Crystal	Symmetry	experimental value	Theory	Shear modulus μ [GPa]	Young's modulus (Y) [GPa]
VMo2O5	P-1	-	r2SCAN+U	71	188
ZnBe3O4	I-42m, no. 121	-	DFT (r2SCAN)	115	289
Rh2Nb4O15	C2/c, no. 15	-	DFT (r2SCAN)	52	138
Cr2V2O7	P-1, no. 2	-	r2SCAN+U	106	273
RuIr3O8	Immm	-	DFT (r2SCAN)	108	288
Hf3Nb5S4	C2/m	-	DFT (r2SCAN)	50	122
Zn3GaN3	R3m, no. 160	-	DFT (r2SCAN)	75	194
Ni6AlSi	P4/mmm, no. 123	-	DFT (r2SCAN)	112	288
Cd33Br64	R-3, no. 148	-	r2SCAN+rVV10	14	37
Li2Cu5AsCl	P4/nmm, no. 129	-	DFT (r2SCAN)	28	72
SiB2O5	Cmc21	-	DFT (r2SCAN)	115	274
Ba6Hf3TaMoReO18	Pm, no. 6	-	DFT (r2SCAN)	105	261
Rb2CuPd2S4	Cmcm, no. 63	-	r2SCAN+rVV10	12	32
alpha-molybdenum disilicide	I4/mmm, no. 139	shear modulus = 191 GPa, Young's modulus = 421.69 GPa (293 K)	DFT (r2SCAN)	196	454
TiVCrSb3	P-6c2, no. 188	-	DFT (r2SCAN)	47	118
Fe11O16	Cmc21	-	r2SCAN+U	68	180
TiWC2	R-3m, no. 166	-	DFT (r2SCAN)	230	557
CaFeO2	C2/m, no. 12	-	r2SCAN+U	63	162
ordered Hf0.5Zr0.5Co2Si	P-1, no. 2	-	DFT (r2SCAN)	99	249
gamma-copper(I) bromide	-	-	DFT (r2SCAN)	12	32
Ti2MnAl	F-43m, no. 216	-	DFT (r2SCAN)	73	178
Mn6CoIr	I4/mmm, no. 139	-	DFT (r2SCAN)	69	172
Zr2FeNi	Pmma, no. 51	-	DFT (r2SCAN)	29	81
CeY2Fe9	R-3m	-	DFT (r2SCAN)	43	114
CoPd4Cu3	Im-3m	-	DFT (r2SCAN)	54	146
Cs2KZrSF5	I4mm, no. 107	-	DFT (r2SCAN)	11	28
FeNi3Ge4	Pm, no. 6	-	DFT-PBEsol	70	183
RbTc4O8	I4/m	-	DFT (r2SCAN)	43	115
Ba4TiAs4	P-43n	-	DFT (r2SCAN)	19	49
Lu3Be2Si3	Cmcm, no. 63	-	DFT (r2SCAN)	75.6	180
alpha-bismuth telluride	-	shear modulus = 18 GPa (polycrystal, 300 K, resonant ultrasound), Young's modulus = 32 GPa	r2SCAN+rVV10	18	45
La2CuAlO6	P2_1/c, no. 14	-	r2SCAN+U	63	165